CoPt (Pm-3m, no. 221) by revTPSS (remark: doubtful) => mean Fermi velocity 2.987 10⁵ m/s
Sr2TiNbSe6 (P4/mmm) by r2SCAN meta-GGA (remark: doubtful: it includes the strain energy of another functional's geometry) => energy of formation -1.39 eV/atom
LaLuO3 (P-3m1), at 6 GPa by MACE-MPA-0+D3(BJ) (machine-learned potential) => volume 13.6 Å³/atom
Na2YAuBr6 (Fm-3m, no. 225), fixed Na2YAuCl6 cell by DFT (PBE) => mean distance to the nearest neighbour 2.883 Å, mean distance from the Br site to its 2 nearest neighbours 2.663 Å
Y3Al5N8 (Cm) by DFT (PBE) => mean electron mass 0.29 m_e
CsRbLi4Cl6 (C2/m, no. 12), +0.5% equibiaxial strain in (001) by DFT (PBE) => lattice constant a 6.937 Å, lattice constant b 12.64 Å, lattice constant c 6.893 Å, density 2.569 g/cm³, mean distance to the nearest neighbour 2.588 Å, shortest distance from Rb to its first shell of neighbours 3.447 Å
B2 TiRu, -0.8% equibiaxial strain in (001) by DFT (PBEsol) => density of states within about 0.2 eV of the Fermi level 0.256 states/eV per atom, mean Fermi velocity 7.133 10⁵ m/s
chalcopyrite magnesium silicon phosphide (I-42d, no. 122), ε_[001] = +1.6%, uniaxial by DFT (PBE) => volume 21.3 Å³/atom; vs measured: unstrained MgSiP2 (I-42d): volume = 20.65 Å³/atom (diffraction)
Au2Cl3 (R-3c, no. 167) by DFT (PBEsol) => energy of formation -0.07 eV/atom
YScO3 (yttrium scandate) (P2/m, no. 10) by DFT-LDA (remark: doubtful: it includes the strain energy of another functional's geometry) => energy of formation -3.84 eV/atom
SnO2 (tin dioxide) (P6222, no. 180), 4 GPa by r2SCAN meta-GGA (remark: doubtful) => hole mass (harmonic mean over directions) 7.451 m_e
TaWSe2Te2 (P3m1, no. 156) by SevenNet-0 (machine-learned potential) (remark: doubtful: it includes the strain energy of another functional's geometry) => energy of formation -0.48 eV/atom
HfTiO4 (hafnium titanate) (I41md, no. 109), +1.5% equibiaxial strain in (001) by DFT (PBEsol) => mean electron mass 1.24 m_e
Ag4CuNiGe2 (Pmm2, no. 25) by DFT (PBE) => calculated band gap 0.00 eV
BaSr2Hf3O9 (P-3m1, no. 164) by MACE-MPA-0+D3(BJ) (machine-learned potential) => lowest optical phonon at the zone centre (negative if imaginary) -122.2 cm⁻¹
Ge3Si3N8 (Pm, no. 6), +0.8% equibiaxial strain in (010) by DFT-LDA => hole mass (harmonic mean over directions) 1.153 m_e
CdMnTe2 (R-3m, no. 166) by MACE-MPA-0 (machine-learned potential) => energy of formation -0.23 eV/atom
GeSi3O8 (P3, no. 143), 1.5 GPa by GLLB-SC => mean electron mass 0.72 m_e
NbTiN2 (P3m1, no. 156) by PET-OMat-S (machine-learned potential) => shear modulus (Hill average) 37.06 GPa, Young's modulus (Hill average) 105.0 GPa, elastic constant C11 235.9 GPa, elastic constant C12 175.3 GPa, elastic constant C13 191.9 GPa, elastic constant C33 330.2 GPa
Ti2CoCu (P4/mmm, no. 123) by BLYP => calculated band gap 0.00 eV
GeBi2Te4, sheet, +2% uniaxial strain along a shortest lattice vector, other dimensions held by DFT (PBE) => calculated band gap 0.20 eV
La2FeGaO6 (R-3, no. 148) by DFT (PBEsol) (remark: doubtful) => hole mass (harmonic mean over directions) 1.125 m_e
Ge2Ta2O7 (Fd-3m, no. 227) by MACE-MPA-0 (machine-learned potential) (remark: without LO-TO splitting) => top optical phonon 857 cm-1
MoPI (P-6m2, no. 187) by rev-vdW-DF2 => energy of formation 0.06 eV/atom
Pb2ZrSnO6 (P4mm, no. 99), -2.25% (100) biaxial strain, out-of-plane dimension fixed by DFT (PBEsol) => mean distance to the nearest neighbour 2.118 Å, shortest distance from Zr to its first shell of neighbours 1.982 Å, longest distance from Zr to its first shell of neighbours 2.122 Å
Mg4SSe2Te (Cm, no. 8) by DFT (PBEsol) (remark: doubtful) => hole mass (harmonic mean over directions) 0.652 m_e
Ge2Sc2Te5 (P-3m1, no. 164), -2.4% equibiaxial strain in (0001) by HSEsol => calculated smallest direct gap 1.171 eV
TiMoS3Se (P3m1, no. 156) by PBE+D3(BJ) (remark: doubtful) => density of states within about 0.2 eV of the Fermi level 0.266 states/eV per atom
Sn2Si4C5Ge (Pm, no. 6) by MS2 => calculated band gap 0.00 eV
SiSe2 (silicon diselenide) (P-3m1, no. 164) by DFT-LDA => calculated smallest direct gap 1.081 eV
YZnTlC2 (P-4m2), on the lattice of ScZnTlC2 by DFT (PBE) (remark: doubtful) => density of states within about 0.2 eV of the Fermi level 0.279 states/eV per atom
Mo2SSe3, 2D form, +1.6% in-plane biaxial strain by r2SCAN meta-GGA (remark: doubtful) => ionization energy 5.82 eV